Calculated properties

δ-oxovanadium(V) phosphate, +2% [001] uniaxial strain
functional: WC
calculated band gap: 1.9 eV

RbCdBiBr₆ (space group P312)
functional: DD-RSH-CAM
calculated band gap: 5.5 eV

MgVI4 (space group C2/m), spins parallel
functional: TPSSh
calculated band gap: 2.8 eV

CdZn₃S₃Se (space group Cm), same cell size and shape as MgZn₃S₃Se
functional: DFT (r2SCAN)
calculated band gap: 2.1 eV

MoH₃F₃ (space group R3m), pressure: 8 GPa
functional: GW (G0W0 from PBE)
calculated band gap: 4.7 eV

FrCrF₆ (space group R-3m), magnetic moments reversed on every other (0001) plane
functional: hybrid DFT (HSE06)
calculated band gap: 2.8 eV

BaLa2Nb2O9 (space group I4/mmm), +1% uniaxial strain along [100], other dimensions held
functional: DFT-PBEsol
calculated band gap: 1.5 eV

Heusler Co₂FeGa
functional: hybrid DFT (HSE06)
calculated band gap: 0.0 eV
expt.: band gap = 0 eV (metallic, no gap)